First-principles data

We ran r²SCAN+U on Ba6Cm2Mo3O18 in R-3, rhombohedral and found that its atomic volume is 15.5 Å^3/atom.
We ran r2SCAN on Sr3Co8Si4 in I4/mmm, tetragonal and found that its atomic volume is 18.4 Å^3/atom.
Experiment gives PbCu2O2 (C2/c) a volume of 15.08 Å³/atom (diffraction). When PbCu2O2 in C2/c, monoclinic is calculated with r2SCAN, the atomic volume is 15.0 Å^3/atom.
We ran r2SCAN on BaGa12O19 in P63mc, hexagonal and found that its atomic volume is 10.5 Å^3/atom.
When Mn2GeO6 in P42/mnm is calculated with r²SCAN+U, the atomic volume is 9.3 Å^3/atom.
When Ge4Se3S in Pm is calculated with r²SCAN+D4, the atomic volume is 23.3 Å^3/atom.
We ran r2SCAN on TaS2Cl2 in P-1, triclinic and found that its atomic volume is 23.3 Å^3/atom.
We ran r²SCAN+rVV10 on LiBeB5As in Cmce, orthorhombic and found that its atomic volume is 9.3 Å^3/atom.
When Au6PbSn in P4/nmm, tetragonal is calculated with r²SCAN+rVV10, the atomic volume is 19.9 Å^3/atom.
When KBa3SiS3 in Pban, orthorhombic is calculated with r2SCAN, the atomic volume is 32.6 Å^3/atom.
We ran r²SCAN+rVV10 on La3RhC4 in Immm and found that its atomic volume is 16.1 Å^3/atom.
We ran r2SCAN on chalcopyrite ZnSiSb2 and found that its atomic volume is 27.5 Å^3/atom.
We ran r²SCAN+rVV10 on Cs3Sc8S12 in P2/m, monoclinic and found that its atomic volume is 23.5 Å^3/atom.
We ran r2SCAN on Sc2Ti3CN4 in Cmcm, orthorhombic and found that its atomic volume is 10.3 Å^3/atom.
We ran r²SCAN+rVV10 on LiVIr2 in Fm-3m, cubic and found that its atomic volume is 12.6 Å^3/atom.
We ran r2SCAN on Zn24S23 in Pm, monoclinic (NM calculation) and found that its atomic volume is 19.5 Å^3/atom.
We ran r2SCAN on KZr2Au3Ga3 in P-6m2, hexagonal and found that its atomic volume is 21.6 Å^3/atom.
Experiment gives Ca2SiO4 (P21/c) a volume of 14.02 Å³/atom (298 K, diffraction). We ran r2SCAN on x-Ca2SiO4 in P21/c and found that its atomic volume is 14.2 Å^3/atom.
We ran r2SCAN on Zr4Tl2C3 in P-3m1, trigonal and found that its atomic volume is 17.1 Å^3/atom.
We ran r2SCAN on Zn3N2 in P-3m1, trigonal and found that its atomic volume is 12.9 Å^3/atom.
We ran r²SCAN+rVV10 on Zr6TaIn3C6Bi2 in P-3m1, trigonal and found that its atomic volume is 17.7 Å^3/atom.
We ran r2SCAN on Mo3OsPt2 in P21/m, monoclinic and found that its atomic volume is 15.0 Å^3/atom.
When Tl2MoO6 in Aea2, orthorhombic is calculated with r2SCAN, the atomic volume is 13.4 Å^3/atom.
We ran r2SCAN on LaCrTeO6 in P-31c, trigonal and found that its atomic volume is 13.4 Å^3/atom.